{"formula": "Sc3BiSb4Se4Te8", "case": "sheet", "xc": "DFT (PBE)", "remark": "doubtful", "ionisation energy [eV]": 5.35}
{"formula": "Pb4Se4SnTe(11-20)", "sg": "R3m, No. 160", "case": "6.5 Å film", "lab value": "bulk Pb4Se4SnTe (alloy, Fm-3m): band gap = 0.14 eV (300 K, handbook value)", "xc": "WC", "calculated min. direct gap [eV]": 0.578}
{"formula": "LaNdTe6", "sg": "Amm2, No. 38", "xc": "PBE+D3(BJ)", "formation energy from the elements [eV atom⁻¹]": -1.07}
{"formula": "ZnIn2Se4", "sg": "I-4", "case": "neutral In vacancy (site 2 of 2), under -1% of biaxial strain in the (001) plane, 35-atom cell", "xc": "DFT (PBE)", "avg. 1NN radial relaxation around the defect (+ outward, − inward) [angstrom]": -0.645, "displacement d_max of the most displaced host atom [angstrom]": 0.877}
{"formula": "Pb3SSeTe(11-20)", "sg": "P3m1, No. 156", "case": "10.9 Å film", "xc": "DFT (PBEsol)", "electron affinity (EA) [eV]": 4.01}
{"formula": "SnSi7C8", "sg": "Pm", "case": "neutral C interstitial, 32-atom cell, from the pure elements", "xc": "SCAN", "remark": "doubtful: it includes the strain energy of another functional's geometry", "formation energy E_f [eV]": 4.88}
{"formula": "titanium monosilicide(100)", "sg": "Cmmm, No. 65", "case": "9.0 Å film", "xc": "r2SCAN+rVV10", "density of states N(E) averaged over approximately E_F ± 0.2 eV [states/eV per atom]": 0.711}
{"formula": "S4SnW", "sg": "Imma, No. 74", "xc": "DFT (PBEsol)", "atomic volume [Å3/atom]": 22.3}
{"formula": "ordered Ga0.5Al0.5Te", "sg": "P3m1, No. 156", "xc": "HSE06@PBE", "calculated min. direct gap [eV]": 1.719}
{"formula": "delafossite silver aluminate", "sg": "R-3m, No. 166", "case": "neutral Ag vacancy defect (Vac_Ag), 28-atom cell", "xc": "r2SCAN meta-GGA", "M_tot per cell [μB]": 1, "highest spin magnetic moment among all atomic sites [μB]": 0.096}
{"formula": "WZrTe4", "sg": "Pmn21", "xc": "r2SCAN+D3(BJ)+SOC", "remark": "doubtful: it includes the strain energy of another functional's geometry", "formation energy from the elements [eV atom⁻¹]": -0.39}
{"formula": "CGe5Si2(11-20)", "sg": "P3m1, No. 156", "case": "3.8 Å film", "xc": "r2SCAN meta-GGA", "remark": "doubtful: it includes the strain energy of another functional's geometry", "γ_surf [J m-2]": 0.55}
{"formula": "In6Se5S", "sg": "Cm", "case": "sheet, 2 layers", "xc": "HSE06@PBE", "calculated electronic band gap [eV]": 1.67}
{"formula": "tetragonal calcium carbide", "lab value": "formation enthalpy = -14.8 kcal/mol (298 K)", "xc": "DFT (PBEsol)", "formation energy from the elements [eV atom⁻¹]": 0.07}
{"formula": "Mg3SSe2", "sg": "Cmc2_1, No. 36", "xc": "r2SCAN meta-GGA", "conduction-band effective mass [mₑ]": 0.23}
{"formula": "AsCuNa", "sg": "P6_3/mmc, No. 194", "case": "neutral As vacancy defect (Vac_As), 24-atom cell, from the pure elements", "xc": "DFT-LDA", "remark": "doubtful: the cell, or its vacuum, may be too small for this result", "formation energy E_f [eV]": 1.63}